WO<sub>2</sub> (tungsten dioxide) (space group P6<sub>3</sub>/mmc) by rev-vdW-DF2 => elastic constant C<sub>33</sub> 94.17 GPa, elastic constant C<sub>44</sub> 14.73 GPa
bismuth lead tantalum oxide (BiPb<sub>2</sub>TaO<sub>6</sub>) (space group C2/m) by GGA-PBEsol => heat of formation -1.81 eV atom⁻¹
titanium zirconium molybdenum carbide (Ti<sub>2</sub>ZrMoC<sub>4</sub>) (space group C2/m), (001) biaxial strain, ε = -1% by GGA-PBE => DOS within ~0.2 eV of E<sub>F</sub> 0.343 states/eV per atom, strain energy per atom 4.202 meV per atom, ⟨σ<sub>∥</sub>⟩ (tension positive) -6.013 GPa
Ca2TiMnO6 (space group P4/mmm) by GGA-PBE (remark: not the ground state) => maximum site-projected spin moment 2.560 Bohr magnetons
ordered FeSn<sub>0.5</sub>Si<sub>0.5</sub> (space group P-6m2), P = 9 GPa by r²SCAN => net spin moment 0.88 μ_B/atom
Ru-Cu-Ni compound Ru<sub>2</sub>CuNi (space group Pmmm), (001) biaxial strain, ε = -1.5% by GGA-PBEsol => DOS within ~0.2 eV of E<sub>F</sub> 1.121 states/eV per atom, average Fermi velocity 3.390 10⁵ m/s, strain energy per atom 4.177 meV per atom, ⟨σ<sub>∥</sub>⟩ (tension positive) -3.795 GPa
WTi3N4 (space group P-3m1) by WC => DOS within ~0.2 eV of E<sub>F</sub> 0.404 states/eV per atom
Mn2NiZn (space group P4/mmm), +1% uniaxial strain along [100] by GGA-PBEsol => net spin moment 1.89 μ_B/atom
Ca7FePt2O12 (space group R32) by PBE+U => maximum site-projected spin moment 3.730 Bohr magnetons
ordered GaSb<sub>0.5</sub>PAs<sub>0.5</sub> (space group Imm2), in the Ga<sub>2</sub>AlP<sub>2</sub>As lattice by PBEsol+D3(BJ) => calculated VBM–CBM gap 0.00 eV
Ti-Mo-Cu compound TiMoCu<sub>6</sub> (space group Pmm2) by PET-OMAD-S (machine-learned potential) => minimum optical phonon frequency ω<sub>min</sub> at the Γ point (imaginary modes negative) 101.7 cm^-1
Cd<sub>7</sub>Se<sub>2</sub>Te<sub>5</sub> (space group R3m) by Stillinger-Weber (force field) (remark: without LO-TO splitting) => highest optical phonon frequency at Γ 236 cm^-1
SrGa2 (space group P6/mmm) by GGA-PBEsol => volume 25.3 Å3/atom
rock-salt SnSb (space group Fm-3m), -0.5% uniaxial strain along [001] by WC => calculated VBM–CBM gap 0.00 eV; vs measured: unstrained SnSb (alloy, R-3m): band gap = 0 eV (metallic, no gap)
tungsten hafnium telluride (WHfTe<sub>4</sub>) (space group P3m1), P = 4 GPa by rev-vdW-DF2 => change in cell volume -8.561 %
Ti<sub>3</sub>Mo<sub>5</sub>CN<sub>7</sub> (space group Cm), (010) biaxial strain, ε = +3.6% by PET-OMAD-S (machine-learned potential) => strain energy per atom 50.42 meV per atom, ⟨σ<sub>∥</sub>⟩ (tension positive) 22.08 GPa
Rh3Si2 (space group P-3m1), +2% biaxial strain in the (0001) plane by GGA-PBEsol => minimum optical phonon frequency ω<sub>min</sub> at the Γ point (imaginary modes negative) 162.9 cm^-1
rock-salt ZrN (space group Fm-3m) by PBE+D2 => DOS within ~0.2 eV of E<sub>F</sub> 0.337 states/eV per atom, average Fermi velocity 10.09 10⁵ m/s
Ir-Ni-Cu compound Ir<sub>2</sub>NiCu<sub>3</sub> (space group P-3m1) by GGA-PBEsol => DOS within ~0.2 eV of E<sub>F</sub> 1.041 states/eV per atom, spin polarisation near the Fermi level -18.51 %, maximum site-projected spin moment 0.596 Bohr magnetons
Cd<sub>2</sub>ZnSeTe<sub>2</sub> (space group P3m1) by PET-OMat-S+D3(BJ) (machine-learned potential) => minimum optical phonon frequency ω<sub>min</sub> at the Γ point (imaginary modes negative) 22.58 cm^-1
CaSmCoO4 (space group Cmc21) by PBE+U => volume 11.9 Å3/atom
ordered Hf<sub>0.5</sub>Ti<sub>0.5</sub>S<sub>2</sub> (space group P-3m1) by rev-vdW-DF2 (remark: without LO-TO splitting) => highest optical phonon frequency at Γ 350 cm^-1
ordered Si<sub>2.5</sub>Ge<sub>0.5</sub>Sb<sub>4</sub> (space group Pm) by GGA-PBEsol => DOS within ~0.4 eV of E<sub>F</sub> 0.320 states/eV per atom
TiMoN2 (space group P-6m2) by GGA-PBEsol => cell parameter a 2.867 Å, c lattice constant 5.340 Å, crystal density 7.508 g/cm³, avg. NN distance r<sub>NN</sub> 2.124 Å